Experimentally, BaZrO3 (Pm-3m) has a formation enthalpy of -423.2 kcal/mol (298 K). At the DFT-r2SCAN level, cubic BaZrO3 (Pm-3m) shows a ΔHf of -3.6 eV per atom.
In experiments on Bi (R-3m), the C33 is 38.1 GPa (trigonal, single crystal, 293 K, ultrasonic), the C44 is 11.5 GPa (α-As type) and the C66 is 17.65 GPa (trigonal, single crystal). According to BEEF-vdW, rhombohedral Bi has an elastic stiffness coefficient c33 of 23.5 GPa, an elastic stiffness coefficient c44 of 9.1 GPa and an elastic stiffness coefficient c66 of 19.7 GPa.
Experimentally, Na2SO4 (Fddd) has a = 5.868, b = 9.829, c = 12.302 Å (diffraction, on the paper's own axes). At the HSEsol level, thenardite (Na2SO4) (Fddd) shows a lattice parameter a of 5.835 Å, a lattice parameter b of 9.733 Å and a lattice parameter c of 12.211 Å.
In the lab, Y2Ti2O7 (Fd-3m) shows a volume of 11.70 Å³/atom (293 K, diffraction). According to SCAN, pyrochlore Y2Ti2O7 (#227) has a cell volume per atom of 12 Å3/atom.
Experiment gives Mo2N (I41/amd) a formation enthalpy of -81.9 kJ/mol (at 298 K, by combustion calorimetry). According to DFT-r2SCAN, Mo2N (#141) has a ΔHf of -0.3 eV per atom.
When Ta4AlC3 (P63/mmc) is measured, a = 3.087, c = 23.7 Å (β (413 MAX phase)). According to r2SCAN+rVV10, Ta4AlC3 MAX phase has a lattice parameter a of 3.119 Å and a lattice parameter c of 24.125 Å.
According to DFT-r2SCAN, CuHg(SeO3)2 (#14) (remark: in its own antiferromagnetic order) has a magnetic moment per atom of 0.0 Bohr magnetons per atom.
Experimentally, Ru2Ge3 (P-4c2) has a = 5.709 Å (tetragonal Ru2Si3 type, x-ray diffraction). According to DFT-r2SCAN, tetragonal Ru2Ge3 has a lattice parameter a of 5.736 Å and a lattice parameter c of 9.278 Å.
In experiments on TaCl3 (phase not stated), the formation enthalpy is -553.12 kJ/mol (298 K). According to r2SCAN, corrected for spin-orbit coupling, TaCl3 (#12) has a ΔHf of -1.4 eV per atom.
When Zr3N4 (I-43d) is measured, the volume is 10.94 Å³/atom (diffraction). At the DFT-PBE level, c-Zr3N4 (#220) shows a cell volume per atom of 11 Å3/atom.
Experimentally, NaCl (Fm-3m) has a = 5.63 Å (NaCl type, 298 K). According to revTPSS, rock salt NaCl has a lattice parameter a of 5.658 Å.
In the lab, PbBiO2Cl (Cmcm) shows an optical gap of 2.45 eV (at an unstated temperature, by diffuse reflectance, on a powder). At the an optimally tuned hybrid with spin-orbit coupling level, PbBiO2Cl (Cmcm) (on the r2SCAN structure) shows a calculated energy band gap of 3.1 eV.
Experimentally, Rb4Ge(P2Se6)2 (Pca21) has a volume of 30.18 Å³/atom (293 K, diffraction). According to RPBE, Rb4Ge(P2Se6)2 (#29) (remark: it relaxed far from the starting structure) has a cell volume per atom of 39 Å3/atom.
In experiments on WSe2 (P63/mmc), the formation enthalpy is -185.3 kJ/mol (298 K). At the BEEF-vdW level, 2H-WSe2 shows a ΔHf of -0.5 eV per atom.
At the r2SCAN+U, harmonic level, ilmenite CoTiO3 (remark: with Born charges and ε∞ in PBEsol+U) shows a highest zone-center phonon frequency with LO-TO splitting of 730 cm-1.
At the optB86b-vdW level, Ba3Sr2Ti5O15 (#12) shows a ΔHf of -3.4 eV per atom.
According to optB88-vdW, MnV2O4 (#227) has an elastic stiffness coefficient c33 of 204 GPa, an elastic stiffness coefficient c44 of 42.4 GPa and an elastic stiffness coefficient c66 of 42.4 GPa.
In the lab, Sb (R-3m) shows a bulk modulus of 42 GPa (trigonal). At the MS2 level, rhombohedral Sb (R-3m) shows a bulk modulus B of 48 GPa.
Experimentally, PtAs2 (Pa-3) has a = 5.96 Å (C2). At the rVV10 level, PtAs2 (#205) shows a lattice parameter a of 6.139 Å.
In the lab, AlAs (F-43m) shows a longitudinal speed of sound of 5.7 km/s (approximate, derived from GaAs/AlAs superlattice line frequencies with elastic model, along growth axis, Raman folded acoustic phonons) and a Debye temperature of 416 K (single crystal). According to DFT-PBEsol, zinc blende AlAs (#216) has a sound velocity, longitudinal of 5.81 km/s, a shear-wave speed of 3.27 km/s and a characteristic Debye temperature Θ of 379 K.
In the lab, TiB2 (P6/mmm) shows a bulk modulus of 237 GPa. At the PBE0 level, hexagonal TiB2 shows a bulk modulus B of 276 GPa.
According to r2SCAN+D4, Ba4B11O20F (#36) has a calculated energy band gap of 5.6 eV.
Experiment gives Ca(OH)2 (P-3m1) a formation enthalpy of -986.09 kJ/mol, or -2.044 eV/atom (single crystal, 298.15 K, solution calorimetry). According to PET-OMATPES (a learned potential that was trained on r2SCAN), at its own relaxed structure and not DFT's, Ca(OH)2 (P-3m1) has a ΔHf of -2.0 eV per atom.
According to r2SCANh, CsCu2I3 (#63) has a ΔHf of -0.8 eV per atom.
Experimentally, BiVO4 (C2/c) has a bulk modulus of 150 GPa. At the DFT (LDA) level, tetragonal zircon BiVO4 (I41/amd) shows a bulk modulus B of 133 GPa.
At the HSE06+D3 level, C15 LuFe2 (Fd-3m) shows a cell volume per atom of 16 Å3/atom.
According to BLYP, antifluorite K2Se has a calculated direct gap Eg^dir of 2.12 eV.
According to MS2, MnB4 (#14) (remark: in its own antiferromagnetic order) has a magnetic moment per atom of 0.0 Bohr magnetons per atom.
Measurements on Sr3Ga3TaSi2O14 (P321) find a volume of 13.15 Å³/atom (diffraction). At the DFT-r2SCAN level, Sr3Ga3TaSi2O14 (P321) shows a cell volume per atom of 13 Å3/atom.
At the PBE0 level, Sr2CuO2Br2 (#139) shows a calculated direct gap Eg^dir of 4.18 eV.
According to RPBE, Sc5Sn3 (P63/mcm) has a magnetic moment per atom of 0.0 Bohr magnetons per atom.
At the revPBE level, LaNi12B6 (Cmc21) shows a magnetic moment per atom of 0.0 Bohr magnetons per atom.